Simulation summary

chalcopyrite zinc germanium arsenide was studied in SevenNet-0 (machine-learned potential), where its volume equals 23.5 Å³/atom. In the lab, ZnGeAs2 (I-42d) shows a volume of 22.40 Å³/atom (diffraction).